First-principles data

monoclinic diarsenic tritelluride, +1% isotropic strain within the (001) plane | rVV10 | volume 31 Å³ per atom [expt.: unstrained As2Te3 (C2/m): volume 28.45 Å³/atom (diffraction)]
LiLaSTe (P3m1) | mBEEF | volume 29 Å³ per atom
CdGaSbTe (R3m) | r2SCAN+D3(BJ)-ATM | volume 31 Å³ per atom
ordered Ta₀.₅Nb₀.₅Mo₅ (C2/m) | HSE12s | volume 16 Å³ per atom
Pb₂AlTaO₆ (Fm3̄m) | GAM | volume 13 Å³ per atom
Mg₃Rh₂Au (Cmmm) | LDA | volume 15 Å³ per atom
MnCo₂Ge (Fm3̄m), external pressure of 10 GPa | r2SCAN | volume 11 Å³ per atom
ordered Mo₀.₂₅W₀.₇₅ (Immm), +1% isotropic strain within the (010) plane | PET-OMat-S (machine-learned potential) | volume 16 Å³ per atom
oxygen (Cmcm) | r2SCAN+D3(BJ) (remark: doubtful) | volume 12 Å³ per atom
A15 V3Ir (Pm-3n) | SevenNet-0 (machine-learned potential) | volume 14 Å³ per atom [expt.: volume 13.70 Å³/atom (diffraction)]
Rb₂NaIrCl₆ (Fm3̄m) | MACE-MPA-0+D3(BJ) (machine-learned potential) | volume 26 Å³ per atom
ordered Cd₀.₈Hg₀.₂S (I4̄) | PBEsol | volume 25 Å³ per atom
Hf3SSeTe4 (P3m1) | rev-vdW-DF2 | volume 28 Å³ per atom
ordered Mg₀.₅Zn₀.₅S₀.₂₅Te₀.₇₅ (Pm) | PET-OMat-S (machine-learned potential) | volume 29 Å³ per atom
Ag2GaBSe4 (I-4) | PET-OMAD-S+D3(BJ) (machine-learned potential) | volume 21 Å³ per atom
Ag2AsPN4 (I-4) | r2SCAN | volume 12 Å³ per atom
In2Ga2NAs3 (Cm) | PBEsol | volume 22 Å³ per atom
CdZn₂Se₃ (Cc) | LDA | volume 24 Å³ per atom
Pd₃In (R3̄m) | optPBE-vdW | volume 17 Å³ per atom
Ti2TaIr (P42/mmc) | HSEsol | volume 16 Å³ per atom
ordered InAs₀.₅Sb₀.₅ (Cm) | PBEsol | volume 31 Å³ per atom
Ta2MoSi2 (P4/mbm) | mBEEF | volume 15 Å³ per atom
ZrSiC₂ (R3m) | r2SCAN+SOC | volume 13 Å³ per atom
BaMgPd₂Al₂ (P3̄m1) | PET-MAD-S 1.6 (machine-learned potential) | volume 22 Å³ per atom